Computed values

Formula, Space group, System, Functional, Remark, Result, measured
Zr3InN, Cmcm, dilute P solute, r2SCAN, -, solution energy of P relative to its pure element -2.59 eV; solution energy of P at the solubility limit 0.78 eV; volume change per P solute atom -11.9 Å³, -
tetragonal FeCoNi2, #123, -, r2SCAN with the RPA's correction, -, RPA-corrected average energy of a set of vacancies 1.97 eV, -
olivine-type calcium orthogermanate, -, -, r2SCAN, -, O vacancy formation energy E_vac at the surface 4.00 eV, -
monoclinic Bi11AsF36, #5, -, r2SCAN0, -, formation enthalpy -2.5 eV per atom, -
GaGeTe, R-3m, -, r2SCAN, -, mass per unit volume 5.20 g cm⁻³; signed distance to the hull of all other phases (positive above) -4 meV atom⁻¹; atomisation energy per atom 3.29 eV per atom, "density 5.46 g/cm³ (rhombohedral, calculated from lattice parameters, X-ray)"
triclinic KSb2Se4, #2, -, HSE06, -, calculated Eg (direct) 2.01 eV, -
Hf4Al3, P6/mmm, (10-10) surface, r2SCAN, "on the Hf2Al side of (10−10), with the saddle 0.47 eV below the gas", kinetic barrier to dissociative adsorption of H2 gas with the r2SCAN meta-GGA 0 eV, -
tetragonal AgCuHgSnS4, #82, neutral V_S, r2SCAN, -, change in net magnetic moment per vacancy 0.00 μ_B, -
BaMgO2, P3121, -, G0W0 with the Bethe-Salpeter equation (from r2SCAN), "estimated for the indirect exciton, with the direct one at 5.05 eV", calculated optical gap E_opt from G_0W_0 plus the Bethe-Salpeter equation 4.94 eV, -
trigonal GST-147, -, -, r2SCAN+D4, -, mass per unit volume 6.30 g cm⁻³; signed distance to the hull of all other phases (positive above) 4 meV atom⁻¹, "density 6.503 g/cm³ (trigonal, calculated from lattice parameters)"
tetragonal TiZn8Si7Sb16(101) slab, #82, -, r2SCAN, perhaps lowered by a distortion, E_surf 0.7 J/m², -
triclinic Cu5O2(AsO4)2, #2, -, r2SCAN+U+rVV10, -, V/N 11 Å^3/atom, -
tetragonal BaVN2, #129, spin polarization neglected, r2SCAN+rVV10, -, V/N 15 Å^3/atom, -
trigonal SmAgZnP2, #156, -, HSE06, 4f moments left out, magnetic moment per atom 0.0 Bohr magnetons per atom, -
orthorhombic BaAg2Au3(130) slab, #63, -, r2SCAN, perhaps lowered by a distortion, E_surf 0.7 J/m², -
orthorhombic ZrBi(010) slab, #63, -, r2SCAN, "on (010), with the saddle 0.61 eV below the gas", kinetic barrier to dissociative adsorption of NH3 gas with the r2SCAN meta-GGA 0.00 eV, -
Heusler Co2NbAl, Fm-3m, -, r2SCAN, -, V/N 13 Å^3/atom, -
trigonal Ca2MgO3, #164, -, "PBEsol ΔSCF, scaled to measurement", -, estimated position of the lowest-energy 4f–5d absorption of trivalent cerium 2.49 eV, -
Ca3Al2O6, R-3m, (11-20) surface, r2SCAN, perhaps lowered by a distortion, E_surf 1.3 J/m², -
tetragonal Hf3Ge, #86, -, revTPSS, -, magnetic moment per atom 0.0 Bohr magnetons per atom, -
triclinic Pb2P2O7 (lead(II) pyrophosphate), #2, "gap: HSE06, wavelength: 589, thickness: 500", r2SCAN, -, calculated EP at the smallest direct gap 0.03 eV, -
Ba4Ta2O9, P63/m, -, r2SCAN+rVV10, -, bulk elastic modulus 87 GPa, -
triclinic CNS2F5, #2, -, "the study of doping limits (r2SCAN+rVV10, against HSE06's band edges)", -, p-type doping limit above the VBM 0.87 eV, -
orthorhombic Sr3Fe2O5, #71, -, r2SCAN, -, formation enthalpy -2.4 eV per atom, -
orthorhombic Ti2VC3(010) slab, #71, -, r2SCAN, -, work function φ 4.1 eV, -
tetragonal BaLa2MgO5, #140, -, r2SCAN, -, bulk elastic modulus 114 GPa, -
hexagonal ordered Mg0.9375Cd0.0625, #187, -, r2SCAN, -, magnetic moment per atom 0.0 Bohr magnetons per atom, -
stannite CuZn2GaSe4, #121, "face: (1 1 0), atoms: as cut", a search for surface states (r2SCAN+rVV10), -, calculated total extent of surface states into the band gap 0.60 eV; calculated band gap narrowing due to occupied surface states 0.21 eV; calculated extent of unoccupied surface states into the band gap 0.39 eV, -
orthorhombic Y2CrSbO7, #74, -, HSE06, the magnetic order is undecided, magnetic moment per atom 0.3 Bohr magnetons per atom, "Y2CrSbO7 (pyrochlore, Cr/Sb disordered, Fd-3m): saturation moment per atom 0.2355 μB (powder, in a saturating field, SQUID magnetometry)"
spinel magnesium scandium selenide, -, -, r2SCAN, -, calculated bandgap energy 1.5 eV, "optical gap 2.3 eV (a weak edge, below a stronger one near 2.8 eV, at 295 K, from a Tauc plot of absorption, on a powder)"
monoclinic ordered Ta0.5Nb2.5C2, #12, -, r2SCAN, -, mass per unit volume 8.83 g cm⁻³; signed distance to the hull of all other phases (positive above) 56 meV atom⁻¹; atomisation energy per atom 7.67 eV per atom; total density of states (TDOS) at EF 0.28 per eV per atom, -
ScGa7N8, Cm, interstitial H, "r2SCAN, against HSE06's band edges", -, donor level below the CBM 0.42 eV; deepest defect level measured from the nearest band edge 0.42 eV; energy of the defect's acceptor level (E_VBM = 0) 2.96 eV; formation energy of interstitial H⁺ with the Fermi level at the valence band maximum -0.73 eV, -